DFT results

We ran r2SCAN on ordered In0.75Ga0.25 [Cmmm] ((100) in-plane biaxial strain of -3%) (remark: doubtful) and found that its average v_F is 11.56 10⁵ m/s and its strain energy per atom is 8.525 meV/atom. We ran PBE+D3(BJ) on demicheleite-(Br) (BiSBr) [Pnma] and found that its lattice parameter a is 8.153 Å, its lattice parameter b is 4.054 Å, its unit cell dimension c is 9.729 Å, its D_calc is 6.628 g/cc and its mean nearest-neighbour distance is 2.769 Å. In the lab, it shows a = 8.02, b = 4.01, c = 9.7 Å (diffraction, on the paper's own axes) and a density of 6.83 g/cm³ (298 K, X-ray).